{"compound": "Ba2LaNbO6", "space_group": "C2/m", "method": "r2SCAN meta-GGA", "remark": "without LO-TO splitting", "highest-frequency Γ mode without LO–TO splitting [cm⁻¹]": 763}
{"compound": "half-Heusler ThRhSb", "method": "r2SCAN meta-GGA", "remark": "without LO-TO splitting", "highest-frequency Γ mode without LO–TO splitting [cm⁻¹]": 149}
{"compound": "LiAgBr2", "space_group": "Pmn2_1", "method": "r2SCAN meta-GGA", "remark": "without LO-TO splitting", "highest-frequency Γ mode without LO–TO splitting [cm⁻¹]": 319}
{"compound": "Na2GeBr4", "space_group": "Fmm2", "method": "r2SCAN+rVV10", "remark": "without LO-TO splitting", "highest-frequency Γ mode without LO–TO splitting [cm⁻¹]": 182}
{"compound": "ordered K0.5Na0.5GaSe2", "space_group": "I422", "method": "r2SCAN+rVV10", "remark": "without LO-TO splitting", "highest-frequency Γ mode without LO–TO splitting [cm⁻¹]": 281}
{"compound": "BaTiB2O6", "space_group": "Pmn2_1", "method": "r2SCAN meta-GGA", "remark": "without LO-TO splitting", "highest-frequency Γ mode without LO–TO splitting [cm⁻¹]": 1490}
{"compound": "Th(UO2)6(SO4)8", "space_group": "Fm-3", "method": "r2SCAN meta-GGA", "remark": "without LO-TO splitting", "highest-frequency Γ mode without LO–TO splitting [cm⁻¹]": 1263}
{"compound": "Cs2PbF4", "space_group": "Aea2", "method": "r2SCAN meta-GGA", "remark": "without LO-TO splitting", "highest-frequency Γ mode without LO–TO splitting [cm⁻¹]": 408}
{"compound": "CsLa2CuSe4", "space_group": "Cmcm", "method": "r2SCAN meta-GGA", "remark": "without LO-TO splitting", "highest-frequency Γ mode without LO–TO splitting [cm⁻¹]": 200}
{"compound": "TeO2", "space_group": "Pnma", "method": "r2SCAN meta-GGA", "remark": "without LO-TO splitting", "highest-frequency Γ mode without LO–TO splitting [cm⁻¹]": 796, "observed": "TeO2 (alpha-TeO2 tetragonal, P41212): highest zone-centre phonon 784 cm⁻¹ (single crystal, polarized Raman)"}
{"compound": "SrO2", "space_group": "I4/mmm", "method": "r2SCAN meta-GGA", "remark": "without LO-TO splitting", "highest-frequency Γ mode without LO–TO splitting [cm⁻¹]": 933, "observed": "highest zone-centre phonon 865 cm⁻¹ (powder, Raman)"}
{"compound": "Ba2ReO5(CN)", "space_group": "P4mm", "method": "r2SCAN+rVV10", "remark": "without LO-TO splitting", "highest-frequency Γ mode without LO–TO splitting [cm⁻¹]": 2073}
{"compound": "NbP5O15", "space_group": "P1", "method": "r2SCAN meta-GGA", "remark": "without LO-TO splitting", "highest-frequency Γ mode without LO–TO splitting [cm⁻¹]": 1369}
{"compound": "ZnSi2O5", "space_group": "Cccm", "method": "r2SCAN meta-GGA", "remark": "without LO-TO splitting", "highest-frequency Γ mode without LO–TO splitting [cm⁻¹]": 1201}
{"compound": "Tl2Se3Cl2", "space_group": "C2", "method": "r2SCAN+rVV10", "remark": "without LO-TO splitting", "highest-frequency Γ mode without LO–TO splitting [cm⁻¹]": 254}
{"compound": "Li6Zr4S11", "space_group": "C2/m", "method": "r2SCAN meta-GGA", "remark": "without LO-TO splitting", "highest-frequency Γ mode without LO–TO splitting [cm⁻¹]": 405}
{"compound": "TlScO2", "space_group": "R-3m", "method": "r2SCAN meta-GGA", "remark": "without LO-TO splitting", "highest-frequency Γ mode without LO–TO splitting [cm⁻¹]": 514}
{"compound": "MgAl2Se4", "space_group": "R-3m", "method": "r2SCAN+rVV10", "remark": "without LO-TO splitting", "highest-frequency Γ mode without LO–TO splitting [cm⁻¹]": 480}
{"compound": "M-fergusonite LuNbO4", "method": "HSE06 hybrid DFT", "remark": "without LO-TO splitting", "highest-frequency Γ mode without LO–TO splitting [cm⁻¹]": 832}
{"compound": "LuGaF6", "space_group": "R-3", "method": "r2SCAN meta-GGA", "remark": "without LO-TO splitting", "highest-frequency Γ mode without LO–TO splitting [cm⁻¹]": 635}
{"compound": "CsKLiGaF6", "space_group": "P4/nmm", "method": "r2SCAN meta-GGA", "remark": "without LO-TO splitting", "highest-frequency Γ mode without LO–TO splitting [cm⁻¹]": 536}
{"compound": "AlCl3", "space_group": "C2/m", "method": "r2SCAN+rVV10", "remark": "without LO-TO splitting", "highest-frequency Γ mode without LO–TO splitting [cm⁻¹]": 448}
{"compound": "Be2Os(CN)6", "space_group": "Immm", "method": "r2SCAN+rVV10", "remark": "without LO-TO splitting", "highest-frequency Γ mode without LO–TO splitting [cm⁻¹]": 2270}
{"compound": "IrSbAs", "space_group": "P2_1/c", "method": "r2SCAN meta-GGA", "remark": "without LO-TO splitting", "highest-frequency Γ mode without LO–TO splitting [cm⁻¹]": 255}